DFT results

Formula & Space group & Method & Volume [Å³ per atom] & measured \\
\hline
hexagonal Ca₇H₁₂Cl₂ & P6̄ & r²SCAN & 13 & - \\
YGaTeO6 & P-31c & r²SCAN & 12 & - \\
monoclinic MgGe₂O₅ & C2/c & r²SCAN & 11 & - \\
tetragonal Ti₃PdAu & I4mm & r²SCAN & 17 & - \\
orthorhombic Rb₂MnSe₂ & Ibam & r2SCAN+rVV10 & 32 & volume 33.13 Å³/atom (diffraction) \\
cubic ZnCoFe₄O₈ & F4̄3m & r2SCAN+U & 11 & - \\
monoclinic Rb₂Se₂O₇ & C2/c & r²SCAN & 18 & - \\
pyrite-type NiSe₂ & Pa3̄ & r²SCAN & 18 & volume 17.65 Å³/atom (diffraction) \\
monoclinic Na₃CrF₆ & P2₁/c & r2SCAN+U & 12 & volume 12.39 Å³/atom (diffraction) \\
NdBi2O4Cl & P4/mmm & r²SCAN & 18 & volume 17.16 Å³/atom (diffraction) \\
orthorhombic BaGa₂Se₄ & Cccm & r2SCAN+rVV10 & 29 & - \\
pyrite-type CuTe₂ & - & r²SCAN & 24 & - \\
monoclinic Ca₂LaRuO₆ & Pc & r²SCAN & 13 & - \\
monoclinic Nd₂HgO₄ & C2/m & r²SCAN & 17 & - \\
SrV2O2F8 & C2/m & r2SCAN+rVV10 & 14 & - \\
tetragonal ZnInAlSe₄ & I4̄ & r2SCAN+rVV10 & 25 & - \\